DFT results

Compound, Symmetry, Case, Functional, Remark, Highest zone-center phonon [cm⁻¹], experiment
tetragonal Hf2Ba3O7, I4/mmm, -, revPBE0, without LO-TO splitting, 668, -
tetragonal GaInAsP, P-4m2, -, PET-OMat-S (machine-learned potential), without LO-TO splitting, 326, -
orthorhombic Pb3Co2Mn, Cmmm, -, DFT (PBEsol), without LO-TO splitting, 222, -
cubic AlLiCs2Cl6, Fm-3m, under an applied pressure of 1 GPa, r2SCAN meta-GGA, without LO-TO splitting, 337, -
CoIr3Sb4S4, R3, -, HSE06 hybrid DFT, without LO-TO splitting, 384, -
orthorhombic MoNb2Sc, Immm, -, DFT (PBEsol), without LO-TO splitting, 262, -
tetragonal ordered Cd0.4Zn0.6Se, I-4m2, -, r2SCAN meta-GGA, without LO-TO splitting, 229, -
HgMg3S4, P-4m2, -, PET-OMAD-S (machine-learned potential), without LO-TO splitting, 377, -
cubic SiN2, Pa-3, +1.5% axial strain along [110] at fixed cross-section, r²SCAN+D3(BJ), without LO-TO splitting, 1021, -
Mg2Si, Fm-3m, +2.4% uniaxial strain along [001], r2SCAN meta-GGA, without LO-TO splitting, 276, "unstrained Mg2Si (Fm-3m): highest zone-centre phonon 266.9 cm⁻¹ (300 K, infrared-active TO mode)"
hexagonal Hg4AuZr, P6/mmm, -, SevenNet-l3i5 (machine-learned potential), without LO-TO splitting, 113, -
GaAl2As3, Imm2, at 3 GPa, r2SCAN meta-GGA, without LO-TO splitting, 380, -